Calculated properties

AgCuAl [P3m1] by DFT-LDA => V/N 14.2 Å³ per atom
ErFe6Ga6 [Immm] by DFT (PBE) (remark: 4f levels left out) => computed band gap on the k-point mesh, which may exceed the true gap (0 if below 0.1 eV) 0.00 eV
ordered Hf0.5Ti0.5Si [P2_1/m], uniaxial strain ∥ [100]: -2.4% by WC => computed energy gap 0.00 eV
GdPd2P2 [I4/mmm], same cell size and shape as CaPd2P2 by DFT (PBE) => mean distance to the closest neighbouring atom 2.503 angstrom, mean bond length between the Gd site and its 16 nearest neighbours 3.179 angstrom
Fe2Ga [Cmmm] by revPBE => density of states within about 0.4 eV of the Fermi energy 0.803 states/eV per atom, max. atomic spin moment ms 1.954 μ_B
ordered Hf0.5Zr0.5O2 [Cmmm] by SevenNet-l3i5 (machine-learned potential) => heat of formation -3.41 eV per atom
LaSi2 [P4132] by DFT (PBEsol) => V/N 21.5 Å³ per atom
ordered Ga0.5Al0.5As [P3m1] by DFT-LDA => GH 41.45 GPa, Hill-averaged Young's modulus 105.2 GPa, elastic modulus C11 137.4 GPa, elastic modulus C12 51.98 GPa, elastic modulus C13 36.59 GPa
Ca2LaMn3O7 [Pmmm] by PBE+U => net spin moment 0.00 μB/atom
PbGeSi4N8 [R3m] by GFN1-xTB (tight binding) => lowest Γ-point phonon frequency excluding acoustic modes (imaginary reported as negative) 128.9 cm^-1
TiPb2S6 [P-3m1] by PBE+D3(BJ) => V/N 21.9 Å³ per atom
B1 LaN, biaxially strained by +2% in the (001) plane by MACE-MPA-0 (machine-learned potential) => V/N 19.0 Å³ per atom [lab value: unstrained LaN (Fm-3m): volume 18.30 Å³/atom (diffraction)]
WSTe [P-6m2] by DFT-LDA => heat of formation -0.50 eV per atom
SnSe2 [P42/mnm] by PET-OMat-S+D3(BJ) (machine-learned potential) (remark: without LO-TO splitting) => ω_max(Γ) 202 cm^-1
Fe3Co [Cmmm], uniaxial strain ∥ [100]: +0.8% by MEAM (force field) => V/N 11.6 Å³ per atom
ordered AlAs0.25P0.75 [P-43m], biaxially strained by +0.75% in the (111) plane by DFT (PBEsol) => lowest Γ-point phonon frequency excluding acoustic modes (imaginary reported as negative) 115.1 cm^-1